PET-OMAD-S+D3(BJ) (machine-learned potential) predicts that Bi2Sb2STe2Se3 in Pm, #6 has a volume of 27.0 Å³ per atom.

PBE predicts that 2H-GaP has a volume of 20.9 Å³ per atom. Measurements on GaP (F-43m) find a volume of 20.24 Å³/atom (diffraction).